DFT results

According to HSE06, DyCo3B2 (P6/mmm) has a magnetic moment per atom of 1.03 μB per atom. Experimentally, it has a saturation moment per atom of 1.267 μB (5 K, SQUID magnetometry).

According to HSE06, HgCo₂RhSc₄ (R3̄m, rhombohedral) ((0001)-plane biaxial strain: +2.4%, cell clamped out of plane) has a magnetic moment per atom of 0.34 μB per atom.